Simulation summary

PBEsol gives PtPdSi [F-43m] a density of states within about 0.2 eV of the Fermi level of 0.483 states/eV per atom and a mean Fermi velocity of 6.239 10⁵ m/s.
Experiment gives Si3N4 (P31c) a volume of 10.49 Å³/atom (diffraction). PET-OMat-S+D3(BJ) (machine-learned potential) predicts that alpha-silicon nitride has a volume of 10 Å³ per atom.
PBEsol+D3 predicts that BaSrIn2O5 [Cc] (uniaxially strained by +0.5% along [100]) has a mean electron mass of 0.26 electron masses.
PBEsol predicts that ScInO3 [R32] (under uniaxial strain of +1% in the [1-100] direction, other dimensions fixed) has a mean distance to the nearest neighbour of 2.098 Å, a shortest distance from Sc to its first shell of neighbours of 2.070 Å and a longest distance from Sc to its first shell of neighbours of 2.194 Å.
PBEsol gives MnIn4 [Im-3m] a net moment of 0.0 μB per atom.
PBEsol gives ferroelectric lithium tantalate [R3c] (under biaxial strain of +2.25% in the (0001) plane) a lowest optical phonon at the zone centre (negative if imaginary) of 131.3 cm⁻¹.
PBEsol gives GdYSi4 [I-4m2] (+2.25% shear deformation between [001] and [100]) a mean distance to the nearest neighbour of 2.554 Å, a shortest distance from Y to its first shell of neighbours of 3.007 Å and a longest distance from Y to its first shell of neighbours of 3.150 Å.
LDA gives ZrIr4Ag [F-43m] a volume of 16 Å³ per atom.
LDA gives GeGa2Te4 [R-3m] a lowest optical phonon at the zone centre (negative if imaginary) of 12.12 cm⁻¹.
PET-OMAD-S (machine-learned potential) gives Al6N3PAs2 [Cm] (uniaxially strained by -3% along [001]) a volume of 15 Å³ per atom.
PBE gives a two-dimensional (2D) nanosheet of calcium iodide a hole mass (harmonic mean over directions) of 0.609 m_e.
PBE predicts that Hf3Co2Si3 [Cmcm] (under biaxial strain of +2% in the (001) plane) has a lattice constant a of 3.909 Å, a lattice constant b of 10.17 Å, a lattice constant c of 12.65 Å, a density of 9.743 g/cm³, a mean distance to the nearest neighbour of 2.475 Å and a shortest distance from Si to its first shell of neighbours of 2.302 Å.
MACE-MPA-0 (machine-learned potential) gives Ba2Sn2O5S [Pmmm] (remark: without LO-TO splitting) a top optical phonon of 555 cm⁻¹.
Measurements on V2O3 (R-3c) find an ordered moment of 1.2 μB (for V). LDA gives rhombohedral vanadium sesquioxide a largest spin moment on one atom of 1.015 μB.
PBE predicts that NaCaAsO4 [Pnma] (under biaxial strain of +4.5% in the (001) plane) has a lowest optical phonon at the zone centre (negative if imaginary) of 71.51 cm⁻¹.
r²SCAN predicts that NiAs-type AlP [P63/mmc] (-0.5% biaxial strain in the (0001) plane) has a density of states within about 0.2 eV of the Fermi level of 0.124 states/eV per atom, an energy relative to the unstrained cell of 0.591 meV/atom and a mean in-plane stress, positive in tension of -1.202 GPa.